At the GGA-PBEsol level, ordered Al0.5Ga0.5Sb0.25As0.75 in Pmm2 shows a theoretical Eg (direct) of 0.552 eV.
At the r²SCAN0 level, AuBiSr2 in Fm-3m (on the lattice of Sr2AuSb) shows a theoretical Eg (direct) of 1.480 eV.
At the HSE level, Cs2N2Se in R-3m shows a theoretical Eg (direct) of 2.337 eV.
According to HISS+SOC, LaCu2InO4 in P-3m1 has a theoretical Eg (direct) of 3.296 eV, a harmonic average of the effective mass of holes over crystal directions of 2.613 m_0, an isotropic shear modulus μ (Hill approximation) of 27.95 GPa, an aggregate Young's modulus Y (VRH) of 77.99 GPa, a C11 of 158.3 GPa and a C12 of 90.36 GPa.
According to HSEsol, La6MoO12 in R-3 (+1.5% biaxial strain in the (10-10) plane) has a theoretical Eg (direct) of 3.747 eV.
According to HSE, ordered Lu2Si1.5Ge0.5O7 in Pm has a theoretical Eg (direct) of 6.358 eV.
At the WC level, AsBeK2PRb2 in R3m (-3% uniaxial strain along [11-20], other dimensions held) shows a theoretical Eg (direct) of 0.965 eV.
At the PBEsol+D3(BJ) level, 4H-CSi (at 7.5 GPa) shows a theoretical Eg (direct) of 3.353 eV. Measurements on CSi (3C, F-43m) at ambient pressure find a smallest direct gap of 6.0 eV (298 K).
According to GW (G₀W₀@HSE06), CdO in Pm-3n has a theoretical Eg (direct) of 1.652 eV. In experiments on CdO (Fm-3m), the smallest direct gap is 2.3 eV (approximate).
At the HSE level, ordered Sc0.75Al0.25N in Cmmm (-1.5% biaxial strain in the (001) plane, other dimensions held) shows a theoretical Eg (direct) of 1.200 eV.
At the GAM level, ordered In0.8Al0.2As in I-4m2 (on the lattice of In4AlP5) shows a theoretical Eg (direct) of 0.722 eV.
At the HSE level, BrClMgO2Sr2 in I4mm shows a theoretical Eg (direct) of 5.621 eV and a harmonic average of the effective mass of holes over crystal directions of 1.556 m_0.
At the r²SCAN0 level, IKO6Pt in P312 (+1.5% biaxial strain in the (11-20) plane, other dimensions held) shows a theoretical Eg (direct) of 4.796 eV.
At the HSE level, Bi4Cl4OS3 in P3m1 shows a theoretical Eg (direct) of 2.537 eV and a harmonic average of the effective mass of holes over crystal directions of 0.699 m_0.
At the HSE level, AlO3Sc in Pmn2_1 shows a theoretical Eg (direct) of 5.080 eV.
According to GLLB-SC, 3R-GaSe (+0.8% uniaxial strain along [1-100]) has a theoretical Eg (direct) of 1.741 eV. Experiment gives unstrained GaSe (R3m) a band gap of 2.0 eV.